Task: estimate the PBEsol result for zinc blende CdTe (F-43m) (-1% equibiaxial strain in (110)).
Answer: cell volume per atom 33.9 Å³/atom
When unstrained CdTe (F-43m) is measured, the volume is 34.01 Å³/atom (diffraction).

Task: estimate the PBE result for tavorite LiHFePO5 (spins antiparallel between neighbouring (001) planes).
Answer: net spin moment 0.00 Bohr magnetons per atom